DFT results

With CAM-B3LYP, we obtain for pyrite FeS2 (space group Pa-3) (on the r2SCAN structure) a calculated band-gap energy of 5.42 eV.
Calculations on chalcopyrite copper aluminum disulfide (space group I-42d, no. 122) with DFT (PBEsol) yield a calculated band-gap energy of 1.73 eV. Experiment gives CuAlS2 (I-42d) a band gap of 3.35 eV.
With hybrid DFT (HSE06), we obtain for Eu₂ZnGe₂OS₆ (space group P-42₁m, no. 113) (structure from r2SCAN relaxation) a calculated band-gap energy of 1.86 eV. Experiment gives Eu2ZnGe2OS6 (P-421m) a band gap of 2.35 eV (powder, diffuse reflectance).
With B3LYP, we obtain for K₂Sn₂S₅ (space group C2/c, no. 15) a calculated band-gap energy of 2.50 eV. As measured, it has a band gap of 2.36 eV (monoclinic).
With hybrid DFT (HSE06), we obtain for Na₂CdGe₂Se₆ (space group Cc, no. 9) (r2SCAN+rVV10 optimized structure) a calculated band-gap energy of 2.45 eV.
With G0W0 from PBE, we obtain for zinc-blende boron phosphide (structure from r2SCAN relaxation) a calculated band-gap energy of 2.03 eV. In the lab, BP (F-43m) shows a band gap of 2.0 eV (300 K).
With B3LYP, we obtain for BaIn₂O₄ (space group P2₁/c, no. 14) a calculated band-gap energy of 2.95 eV. In experiments on it, the band gap is 2.8 eV (monoclinic, powder, diffuse reflectance).
With evGW0, we obtain for rock-salt cesium fluoride (structure from r2SCAN relaxation) a calculated band-gap energy of 9.55 eV. Experimentally, CsF (Fm-3m) has a band gap of 10.0 eV.
Calculations on rock-salt rubidium chloride (space group Fm-3m, no. 225) (r2SCAN+rVV10 optimized structure) with PBEsol with ACBN0's U's yield a calculated band-gap energy of 7.50 eV. In experiments on it, the band gap is 8.2 eV (NaCl type).
Calculations on Tl₂Cu₂SnS₄ (space group Ibam, no. 72) with OFR2 yield a calculated band-gap energy of 0.16 eV. In experiments on it, the band gap is 1.4 eV (powder).
With HSEsol, we obtain for RbY(TeO₃)₂ (space group Pnma, no. 62) a calculated band-gap energy of 4.20 eV.
Calculations on gray tin (tin) with hybrid DFT (HSE06) yield a calculated band-gap energy of 0.00 eV. In the lab, Sn (Fd-3m) shows a band gap of 0.0 eV (α, 300 K).
Calculations on Cs₂ZnGe₃Te₈ (space group P2₁2₁2₁, no. 19) (r2SCAN+rVV10 optimized structure) with GLLB-SC yield a calculated band-gap energy of 1.16 eV. In experiments on Cs2ZnGe3Te8 (P212121), the band gap is 1.07 eV (orthorhombic).
Calculations on orthorhombic perovskite samarium scandate (structure from r2SCAN relaxation) with an optimally tuned hybrid (remark: 4f levels left out) yield a calculated band-gap energy of 6.92 eV. Experimentally, SmScO3 (Pnma) has a band gap of 5.55 eV (film, ellipsometry).
With hybrid DFT (HSE06), we obtain for CuN3 (space group I41/a) (on the r2SCAN structure) a calculated band-gap energy of 2.34 eV. Measurements on it find a band gap of 4.17 eV.
Calculations on K₄Ge(P₂S₆)₂ (space group C2/c, no. 15) with BEEF-vdW yield a calculated band-gap energy of 2.13 eV. Measurements on K4Ge(P2S6)2 (monoclinic) find a band gap of 3.0 eV (single crystal).
With QSGW with the vertex, we obtain for alpha-lithium nitride (structure from r2SCAN relaxation) a calculated band-gap energy of 2.89 eV. Experimentally, it has a band gap of 2.18 eV (hexagonal alpha-Li3N, single crystal, optical measurement).
With rVV10, we obtain for Dy2S3 (space group Pnma) (remark: 4f levels left out) a calculated band-gap energy of 0.79 eV. As measured, it has a band gap of 1.77 eV (orthorhombic).
With r2SCAN0, we obtain for wulfenite (PbMoO4) (space group I41/a) a calculated band-gap energy of 4.85 eV.
Calculations on Cs₂Hg₆S₇ (space group P4₂nm, no. 102) with HSEsol yield a calculated band-gap energy of 1.41 eV. In experiments on it, the band gap is 1.63 eV (tetragonal).
With DFT (PBE), we obtain for Ba₂GdInSe₅ (space group Cmc2₁, no. 36) a calculated band-gap energy of 1.13 eV. Measurements on it find a band gap of 2.24 eV (diffuse reflectance).
With rVV10, we obtain for tetradymite-type Sb2Te2Se (space group R-3m) a calculated band-gap energy of 0.00 eV. As measured, it has a band gap of 0.34 eV (296 K, optical transmission).
Calculations on Sr-åkermanite (strontium magnesium disilicate) (structure from r2SCAN relaxation) with hybrid DFT (HSE06) yield a calculated band-gap energy of 6.32 eV. In the lab, it shows an optical gap of 7.29 eV (powder, 10 K, host exciton peak in synchrotron VUV excitation spectrum).
With G0W0 from PBE, we obtain for Ba5(BO3)3F (space group Pnma) (on the r2SCAN structure) a calculated band-gap energy of 6.39 eV. As measured, Ba5(BO3)3F (Pnma) has an optical gap of 5.42 eV (orthorhombic, Sr5(BO3)3F type, single crystal, 80 K, optical absorption).
Calculations on cubic thallium manganese chloride with BLYP yield a calculated band-gap energy of 2.48 eV.
Calculations on K₂CuIn₃Se₆ (space group C2/c, no. 15) (r2SCAN+rVV10 optimized structure) with HISS yield a calculated band-gap energy of 2.25 eV.
Calculations on rock-salt CaSe (space group Fm-3m) with B3LYP yield a calculated band-gap energy of 3.56 eV. Experimentally, it has a band gap of 3.85 eV (NaCl structure, 2 K, indirect, X-Gamma).
Calculations on cadmium telluromolybdate (space group P-42₁m, no. 113) with hybrid DFT (HSE06) yield a calculated band-gap energy of 4.50 eV. Experimentally, CdMoTeO6 (P-421m) has a band gap of 3.59 eV (tetragonal).
Calculations on 1T-hafnium ditelluride with HSEsol yield a calculated band-gap energy of 0.00 eV.
Calculations on lithium metasilicate (space group Cmc2₁, no. 36) (structure from r2SCAN relaxation) with HLE17 yield a calculated band-gap energy of 6.62 eV.
Calculations on half-Heusler HoNiSb with B3LYP (remark: 4f levels left out) yield a calculated band-gap energy of 0.88 eV. Measurements on it find a band gap of 0.15 eV (thermal activation gap).
With PBE0, we obtain for Hg₃AsS₄Cl (space group P6₃mc, no. 186) (structure from r2SCAN relaxation) a calculated band-gap energy of 3.01 eV. Experiment gives Hg3AsS4Cl (P63mc) an optical gap of 2.41 eV (taken as an indirect gap, at room temperature, from a Tauc plot of absorption, on a single crystal).